First-principles data

1. hexagonal Li2Fe3TeO8 (No. 186): PBEsol magnetic moment per atom 0.89 Bohr magnetons per atom
2. rhombohedral lithium yttrium sulfide LiYS2 (No. 166): PBEsol bulk modulus 53 GPa
3. tetragonal HfGeO4 (No. 115): TPSS (remark: doubtful) hole effective mass (harmonic mean over directions) 1.628 m₀
4. zinc-blende SiGe, at p = 4 GPa: MACE-MPA-0 (machine-learned potential) bulk modulus 101 GPa
5. cubic niobium iron sulfide Nb4FeS8 (No. 216): PBEsol volume 18.5 Å3/atom
6. monoclinic Bi3SbSe3Te3 (No. 8), under biaxial strain of +2% in the (001) plane: r²SCAN a 21.50 Å, b lattice parameter 4.342 Å, cell length c 7.303 Å, calculated density 6.750 g/cc, nearest-neighbor distance averaged over all atoms 2.945 Å, min. Se–1NN distance 2.839 Å
7. BNO4 (I-4): SevenNet-0+D3(BJ) (machine-learned potential) E_form -0.82 eV per atom
8. hexagonal molybdenum chromium carbide MoCrC2 (No. 194), under biaxial strain of -3% in the (0001) plane: PBEsol calculated bandgap 0.00 eV
9. monoclinic niobium tungsten molybdenum silicide NbW2MoSi8 (No. 10), (010) in-plane biaxial strain of +1%, no out-of-plane cell relaxation: LDA (remark: doubtful) E(ε) − E(0) 4.305 meV/atom
10. orthorhombic tungsten vanadium boride WVB2 (No. 25): PET-OMAD-S (machine-learned potential) (remark: doubtful: it relaxed to a cell whose proportions differ from the given one's by over 8%) volume 10.8 Å3/atom
11. trigonal Ge2SbScTe5 (No. 156): HSEsol calculated bandgap 0.63 eV
12. orthorhombic hafnium titanium copper germanide HfTiCu2Ge2 (No. 63): PET-MAD-S 1.6 (machine-learned potential) bulk modulus 134 GPa
13. monoclinic gallium aluminum oxide GaAl3O6 (No. 8), uniaxially strained by +2% along [100]: WC hole effective mass (harmonic mean over directions) 4.359 m₀
14. cubic scandium tin nitride Sc3SnN (No. 221): PBEsol lowest q = 0 optical phonon frequency ν_opt (minus sign if imaginary) 152.7 1/cm
15. Ti2V2GeSi (P4mm): PBE calculated density 5.558 g/cc, nearest-neighbor distance averaged over all atoms 2.565 Å, a 3.564 Å, cell length c 7.017 Å, average distance from the Ti site to its first coordination shell 2.838 Å
16. rhombohedral HfTaCSi (No. 160): PBEsol mean density of states in a window of roughly ±0.2 eV centred on EF 0.617 states/eV per atom, average Fermi velocity 4.172 10⁵ m/s
17. hexagonal V-Mn-Sn compound V3Mn3Sn2 (No. 187), under biaxial strain of +0.8% in the (0001) plane: PBEsol strain component in the direction normal to (0001) -0.968 %
18. MgZnSe2 (P3m1): HSE06@PBE calculated direct gap Eg,dir 2.638 eV
19. trigonal HfSSe (No. 156), uniaxially strained by +4.5% along [0001]: r²SCAN calculated bandgap 0.83 eV
20. tetragonal InHF2 (No. 123): mBJ hole effective mass (harmonic mean over directions) 0.845 m₀
21. CoCu (P-6m2), -1.6% biaxial strain in the (11-20) plane: PBEsol mean density of states in a window of roughly ±0.2 eV centred on EF 1.068 states/eV per atom, average Fermi velocity 3.057 10⁵ m/s, spin polarisation of the electronic states near the Fermi level -67.44 %, maximum atom-resolved spin moment 1.573 Bohr magnetons, E(ε) − E(0) 5.307 meV/atom, direction-averaged in-plane stress σip (positive for tension) -4.569 GPa
22. Co3In2S2 (R-3m): BLYP mean density of states in a window of roughly ±0.2 eV centred on EF 0.888 states/eV per atom
23. trigonal Ge3P4 (No. 159): r²SCAN lowest q = 0 optical phonon frequency ν_opt (minus sign if imaginary) 60.87 1/cm
24. monoclinic Sn4S3Se5 (No. 8), under biaxial strain of -2% in the (100) plane: PBE+D3(BJ) volume 24.0 Å3/atom
25. rhombohedral Gd2SeP (No. 166), under biaxial strain of +1% in the (0001) plane: PBEsol a 4.059 Å, cell length c 19.78 Å, calculated density 7.494 g/cc, nearest-neighbor distance averaged over all atoms 2.835 Å, min. Se–1NN distance 2.928 Å, largest Se–ligand distance in the first coordination shell 2.928 Å
26. tetragonal KCsClI (No. 123): PBEsol+D3 calculated bandgap 3.95 eV
27. cubic Li3Bi: LDA (VWN) calculated direct gap Eg,dir 1.119 eV
28. monoclinic ZrTaTi2Ge2Si6 (No. 5): r²SCAN volume 15.2 Å3/atom
29. orthorhombic TiZr2SiO8 (No. 35): PBE (remark: doubtful) effective mass of electrons 1.71 m₀
30. β-cristobalite SiO2 (No. 122): Vashishta (force field) volume 14.5 Å3/atom; vs observed: SiO2 (P3221): volume 12.56 Å³/atom (diffraction)
31. Al3As2Sb (P3m1): r²SCAN hole effective mass (harmonic mean over directions) 0.257 m₀
32. rhombohedral Ir-Al compound IrAl3 (No. 166), uniaxially strained by -0.8% along [1-100]: LAK mean density of states in a window of roughly ±0.2 eV centred on EF 0.355 states/eV per atom